Calculated properties

When Ge2Ni3Sn (P6/mmm, No. 191) is calculated with r2SCAN+rVV10, the average DOS within approximately ±0.2 eV of the Fermi level is 0.574 states/eV per atom. We ran TM on Cs4Cu4Te3Se (Cm) (-4.5% uniaxial strain along [100], other dimensions held) and found that its calculated band-gap energy is 1.48 eV. We ran optB88-vdW on CoO12Y6 (R-3, No. 148) (at the lattice parameters of Sc6CoO12) and found that its total magnetic moment per atom is 0.16 Bohr magnetons per atom. When GeSi7 (I-42m, No. 121) ((001) plane strained biaxially by +3%, remaining dimensions unchanged) is calculated with r²SCAN, the average nearest-neighbor distance is 2.406 Å, the shortest Ge–neighbor distance in the first coordination shell is 2.446 Å and the longest Ge–X distance (X = first-shell neighbor) is 2.446 Å. When CsScTe2 (Ama2, No. 40) is calculated with r²SCAN, the E_form is -1.38 eV/atom. When CdSeTe3Zn3 (R3m, No. 160) is calculated with BEEF-vdW, the lowest optical-branch frequency at the BZ center (negative for an imaginary mode) is -31.11 cm-1. We ran DFT-LDA on Cl6K3Sc (R-3, No. 148) ([0001] axis strained uniaxially by +2.4%) and found that its strain energy is 0.623 meV atom⁻¹ and its uniaxial normal stress (compression negative) is 0.378 GPa. We ran r2SCAN+SOC on BNb2Sb (P63/mmc, No. 194) and found that its calculated band-gap energy is 0.00 eV. When C3Ge2Si2Sn3 (Cm, No. 8) is calculated with DFT-LDA, the E_form is 0.51 eV/atom. When Cd2Cs2SSe2 (C2/m, No. 12) ((100)-plane biaxial strain: +2%) is calculated with HSE, the lowest optical-branch frequency at the BZ center (negative for an imaginary mode) is 28.32 cm-1. We ran r2SCAN0+SOC on Br2Cl2Cs2Zn (I4/mmm, No. 139) (at the lattice parameters of Cs2CdCl2Br2) and found that its calculated band-gap energy is 5.23 eV. When AgGaZr (Amm2, No. 38) is calculated with PET-OMat-S (machine-learned potential), the GH is 45.74 GPa, the VRH-averaged elastic modulus E is 119.8 GPa, the highest Gamma-point phonon wavenumber of the calculated cell is 208.7 cm-1, the Voigt-Reuss-Hill Poisson ratio ν_VRH is 0.310, the longitudinal wave speed cL in a polycrystal is 4.549 km s⁻¹ and the isotropic aggregate VS is 2.388 km s⁻¹. When CuMgO2 (Cmme, No. 67) ([010] axis strained uniaxially by +3%) is calculated with SevenNet-0 (machine-learned potential), the lowest optical-branch frequency at the BZ center (negative for an imaginary mode) is 111.0 cm-1. We ran vdW-DF3-opt1 on CdPRb (P63/mmc, No. 194) and found that its GH is 21.55 GPa, its VRH-averaged elastic modulus E is 53.15 GPa, its second-order elastic constant C11 is 91.66 GPa, its second-order elastic constant C12 is 33.56 GPa and its second-order elastic constant C13 is 11.81 GPa. We ran r²SCAN on Cs2KAl3Bi3H3 (R3) and found that its E_form is -0.37 eV/atom. When As4Ca3P2Sr3 (P-62m, No. 189) is calculated with HISS, the calculated minimum direct band gap is 1.929 eV. We ran GGA-PBEsol on GaInScY (P4mm, No. 99) and found that its average volume per atom is 21.8 Å³/atom. When Ge2STe3 (Cm, No. 8) ((001)-plane biaxial strain: -0.8%) is calculated with HISS, the calculated band-gap energy is 0.79 eV. We ran r²SCAN on SrCaO2 (P4/mmm) (at 8 GPa) and found that its calculated band-gap energy is 3.76 eV. When Ag2Ga4HgSm2Zn (C222, No. 21) is calculated with GGA-PBEsol, the average DOS within approximately ±0.2 eV of the Fermi level is 2.436 states/eV per atom, the spin polarisation in the vicinity of the Fermi level is 80.55 % and the largest local spin magnetic moment μ_spin is 5.432 Bohr magnetons. When CrV4 (I4/m, No. 87) is calculated with GGA-PBEsol, the average volume per atom is 12.5 Å³/atom. When Na2BaPtO4 (I-4m2) is calculated with HSE, the B0 is 66 GPa. When CsHBrI (Pm) is calculated with GW (G0W0@HSE06), the calculated band-gap energy is 6.44 eV. When Li5GaO4 (P2/m) is calculated with GGA-PBEsol, the static k value is 15.0. We ran SOGGA on Ti2Te (P63/mmc) and found that its average DOS within approximately ±0.2 eV of the Fermi level is 0.612 states/eV per atom. When Pt3Rh (Pm-3m, No. 221) (external pressure of 4 GPa) is calculated with vdW-DF-C09 (remark: without LO-TO splitting), the ω_max(Γ) is 223 cm-1. We ran PET-OMat-S (machine-learned potential) on CaO4Zn3 (R-3m, No. 166) and found that its second-order elastic constant C44 is 44.38 GPa, its Voigt-Reuss-Hill Poisson ratio ν_VRH is 0.358, its longitudinal wave speed cL in a polycrystal is 6.019 km s⁻¹, its isotropic aggregate VS is 2.827 km s⁻¹ and its ΘD (elastic) is 424.9 K. We ran r²SCAN on chalcopyrite CuInS2 (remark: without LO-TO splitting) and found that its ω_max(Γ) is 320 cm-1. As measured, it has a highest zone-centre phonon of 328 cm⁻¹ (infrared spectroscopy). We ran r²SCAN on CaCl4Sr (Cmmm, No. 65) and found that its average volume per atom is 31.0 Å³/atom. We ran GGA-PBEsol on Pb3S5Sn2 (Immm, No. 71) and found that its average volume per atom is 24.9 Å³/atom. When AgCuIn2Se2Te2 (P1, No. 1) is calculated with HISS, the effective mass of electrons is 0.11 m_0. We ran HISS on CaKO4RbSn (P2/m, No. 10) ((001)-plane biaxial strain: -3%) and found that its calculated band-gap energy is 4.98 eV.